crystal  space group  system  theory  remark  result  experimental value
ScZrP2  R-3m  -1.2% uniaxial strain along [0001]  r2SCAN meta-GGA  -  electronic DOS in a window of about ±0.2 eV centered on the Fermi energy 0.367 states/eV per atom; Fermi velocity averaged over the Fermi surface 6.460 10⁵ m/s; energy difference ΔE with respect to the unstrained lattice 1.248 meV atom⁻¹; uniaxial stress (tension positive) -1.734 GPa  -
SnPtCd2  Cmc21, No. 36  -  optB88-vdW  -  electronic DOS in a window of about ±0.2 eV centered on the Fermi energy 0.352 states/eV per atom  -
VO2  Fm-3m  -  r²SCAN+SOC  -  electronic DOS in a window of about ±0.2 eV centered on the Fermi energy 0.636 states/eV per atom; largest local spin magnetic moment μ_spin 1.176 μ_B; maximum on-site orbital magnetic moment (absolute value) 0.021 μ_B  -
V3GeN  Cmcm, No. 63  -  SCAN  -  electronic DOS in a window of about ±0.2 eV centered on the Fermi energy 0.695 states/eV per atom  -
HfTiIr6  Fm-3m  -  r2SCAN meta-GGA  -  electronic DOS in a window of about ±0.2 eV centered on the Fermi energy 0.708 states/eV per atom  -
CaMn2P2  I4/mmm  -1% biaxial strain in the (001) plane  HSE06 hybrid DFT  -  electronic DOS in a window of about ±0.2 eV centered on the Fermi energy 0.184 states/eV per atom; degree of spin polarisation around E_F 2.06 %; largest local spin magnetic moment μ_spin 1.973 μ_B  unstrained CaMn2P2 (P-3m1): ordered moment 4.2 μB (single crystal, for Mn, 6 K, single-crystal neutron diffraction)
In3Rh4Sc  Pmmm, No. 47  +3% [010] uniaxial strain  r2SCAN meta-GGA  -  electronic DOS in a window of about ±0.2 eV centered on the Fermi energy 0.327 states/eV per atom; energy difference ΔE with respect to the unstrained lattice 7.262 meV atom⁻¹; uniaxial stress (tension positive) 4.643 GPa  -
Au2Te2Se  C2/m  -  WC  doubtful: the cells may differ in a second way, such as a distortion that only some of them made, so their differences needn't come from the stated change  electronic DOS in a window of about ±0.2 eV centered on the Fermi energy 0.498 states/eV per atom  -
Sn2WS6  C2/m, No. 12  -2% [010] uniaxial strain  r²SCAN+rVV10  -  electronic DOS in a window of about ±0.2 eV centered on the Fermi energy 0.509 states/eV per atom; energy difference ΔE with respect to the unstrained lattice 3.613 meV atom⁻¹; uniaxial stress (tension positive) -2.438 GPa  -
NbCoMnSi2  I-4m2, No. 119  lattice fixed to that of MnCoZrSi2  SOGGA  -  electronic DOS in a window of about ±0.2 eV centered on the Fermi energy 0.989 states/eV per atom; degree of spin polarisation around E_F -47.74 %; largest local spin magnetic moment μ_spin 1.467 μ_B  -
Pt2NiSn  P4/mmm  -  DFT-LDA  -  electronic DOS in a window of about ±0.2 eV centered on the Fermi energy 0.386 states/eV per atom; Fermi velocity averaged over the Fermi surface 2.404 10⁵ m/s  -
In4Sb3Se  Cmmm, No. 65  -  HSE06 hybrid DFT  -  electronic DOS in a window of about ±0.2 eV centered on the Fermi energy 0.399 states/eV per atom  -
Ir4V2Ti2ScY  C222, No. 21  (001) biaxial strain, ε = -1.5%  HSE06 hybrid DFT  -  electronic DOS in a window of about ±0.2 eV centered on the Fermi energy 0.465 states/eV per atom; energy difference ΔE with respect to the unstrained lattice 6.536 meV atom⁻¹; average in-plane stress (tensile positive) -4.020 GPa  -
Ni7Co2  P-31m, No. 162  -  OFR2  -  electronic DOS in a window of about ±0.2 eV centered on the Fermi energy 1.137 states/eV per atom; degree of spin polarisation around E_F -72.77 %; largest local spin magnetic moment μ_spin 1.734 μ_B  -
SnNi2Pd  P4/mmm, No. 123  -  HSE06 hybrid DFT  -  electronic DOS in a window of about ±0.2 eV centered on the Fermi energy 0.267 states/eV per atom; Fermi velocity averaged over the Fermi surface 3.643 10⁵ m/s  -
In2CoFe4  R-3m, No. 166  -  PBEsol+SOC  -  electronic DOS in a window of about ±0.2 eV centered on the Fermi energy 0.669 states/eV per atom; largest local spin magnetic moment μ_spin 2.427 μ_B; maximum on-site orbital magnetic moment (absolute value) 0.060 μ_B  -